When a sulfur dopant on a fluorine site (next to 1 Sn) in Rb2PbSnF6 [R3] (1 in 24) is calculated with HSE06 (remark: doubtful: a missing or small moment may come from starting with too little spin, or none), the theoretical widest gap near the Fermi level is 1.931 eV and the theoretical gap between filled and empty levels is 0.000 eV.
When a neutral silver vacancy defect (site 1 of 3) in Ag5Al [Pmmn] (24-atom cell, Al-rich) is calculated with HSE06 (remark: doubtful: it includes the strain energy of another functional's geometry), the formation energy is 0.8 eV.
When Ag10Te4SeS [C2] is calculated with PBEsol, the volume is 24 Å³/atom.
When Ta6WMo5(001) surface [Immm] (13.5 Å film) is calculated with PET-OMAD-S (machine-learned potential), the surface energy is 2.9 J/m2.
When Ru3Pd2Ni3Ge8 [Pm] is calculated with r2SCAN, the density of states within about 0.4 eV of the Fermi level is 0.287 states/eV per atom.
When an iodine dopant on a tellurium site (site 2 of 7) in CdHg6Te7 [Cm] (1 in 21) is calculated with HSE06, the theoretical gap between filled and empty levels is 0.000 eV.
When CaHf4S8 [R-3m] is calculated with OFR2, the density of states within about 0.4 eV of the Fermi level is 0.309 states/eV per atom.
When Fe2Pt3Al(010) surface [Cmmm] (5.8 Å film) is calculated with PBEsol, the density of states within about 0.2 eV of the Fermi level is 0.752 states/eV per atom, the spin polarisation near the Fermi level is -60.19 % and the largest spin moment on one atom is 3.178 μB.
When neutral antisite sulfur on the selenium sublattice (site 2 of 2) in a sheet of Zr3S2Se4 (27-atom cell) is calculated with r2SCAN, the height between the outermost atoms is 3.204 Å, the mean outward shift of the defect site's first shell of neighbours is -0.015 Å and the largest shift of a host atom is 0.021 Å.
When a germanium dopant on a tantalum site (site 1 of 2) in β-bismuth orthotantalate (1 in 4) is calculated with r2SCAN, the substitution energy is 6.8 eV.
We ran OFR2 on Ca2NbNi3As4 [C222] and found that its density of states within about 0.4 eV of the Fermi level is 0.494 states/eV per atom.
When In substituting for Sn in Mg8SiSn3 [Pm-3m] (1 in 6) is calculated with LDA (remark: doubtful: it includes the strain energy of another functional's geometry), the substitution energy is 0.6 eV.
We ran HSE06 on Zr6NiSi5 [C2/m] (close pair) and found that its density of states within about 0.4 eV of the Fermi level is 0.450 states/eV per atom.
We ran r2SCAN+SOC on a neutral Ru vacancy in Ru2RhAl3 [P4/mmm] (24-atom cell, from the pure elements) and found that its formation energy is 1.5 eV.
We ran HSE06 on a nitrogen dopant on an oxygen site (site 4 of 7) in Na2ZrGe2O7 [P-1] (1 in 14) and found that its lattice constant a is 5.644 Å, its lattice constant b is 6.679 Å, its lattice constant c is 9.312 Å, its mean distance from the doped site to its nearest neighbour is 1.818 Å and its change in volume per atom is 1.183 %.
When Na substituting for Ge (site 1 of 2) in Pt2Ge [P31m] (1 in 9) is calculated with HSE06, the substitution energy is 2.9 eV.
When a lead dopant on a vanadium site in L12 VCo3 (1 in 8) is calculated with PET-OMAD-S (machine-learned potential), the substitution energy is 3.0 eV.
We ran PBEsol on a neutral platinum vacancy defect (4-fold site) in Y2MnPt3Si4 [P-4m2] (30-atom cell, from the pure elements) and found that its formation energy is 3.4 eV.
We ran PBEsol+DMFT on Ru2Pt2CuAgAl12 [I4mm] and found that its largest lasting moment of a d shell in the paramagnet is 0.038 μB, its largest instantaneous moment of a d shell is 1.358 μB and its mass enhancement of the quasiparticles is 1.024.
When Sr2Ga2Al [C2/m] is calculated with SOGGA (remark: doubtful: it includes the strain energy of another functional's geometry), the formation energy is -0.4 eV/atom.
When a neutral molybdenum vacancy defect in ZrWMo2S8 [P-6m2] (36-atom cell, from the pure elements) is calculated with r2SCAN+rVV10, the formation energy is 6.2 eV.
When a thin film exposing the (100) face of PdCu3 (about 7 Å thick) is calculated with r2SCAN, the density of states within about 0.2 eV of the Fermi level is 0.325 states/eV per atom.
When TiPd2Sn [I4/mmm] is calculated with rev-vdW-DF2 (remark: doubtful: it includes the strain energy of another functional's geometry), the formation energy is -0.5 eV/atom.
When In6GaN7 [R-3] is calculated with PBEsol, the formation energy is 0.1 eV/atom.
We ran r2SCAN on FeCoPdNi(110) surface [P4mm] (5.4 Å film) and found that its density of states within about 0.2 eV of the Fermi level is 0.757 states/eV per atom, its spin polarisation near the Fermi level is -62.55 % and its largest spin moment on one atom is 3.256 μB.
When Mg8Bi(101) surface [I4/mmm] (12.1 Å film) is calculated with MS-PBEl, the work function is 3.4 eV.
When neutral antisite tantalum on the vanadium sublattice in TaVAl [Imma] (36-atom cell) is calculated with r2SCAN, the mean outward shift of the defect site's first shell of neighbours is 0.068 Å and the largest shift of a host atom is 0.088 Å.
When a barium dopant on a strontium site in Sr3Pt4Zn4 [I-43m] (16.7% Ba) is calculated with PBEsol, the density of states within about 0.4 eV of the Fermi level is 0.361 states/eV per atom.
When a neutral Al vacancy (site 1 of 2) in Ti5Cu3Al2 [P3m1] (40-atom cell, from the pure elements) is calculated with PET-MAD-S 1.6 (machine-learned potential), the formation energy is 2.0 eV.
We ran HSE06 on LiAuS2 [C2/m] and found that its lattice constant b is 3.506 Å, its lattice constant c is 6.601 Å, its density is 5.738 g/cm³, its mean distance to the nearest neighbour is 2.397 Å and its β of the conventional cell is 118.6 °.
When Sr3SSe2 [Immm] is calculated with rSCAN, the hole mass (harmonic mean over directions) is 0.491 m_e.
When Ga2Te5 (I4/m) is measured, the smallest direct gap is 1.36 eV (film, optical absorption corrected for scattering). When a niobium dopant on a tellurium site (3-fold site) in digallium pentatelluride (Ga2Te5) [I4/m] (1 in 20) is calculated with HSE06, the theoretical widest gap near the Fermi level is 0.614 eV, the theoretical gap between filled and empty levels is 0.614 eV, the net spin moment of the cell is 1 μB and the largest spin moment on one atom is 0.703 μB.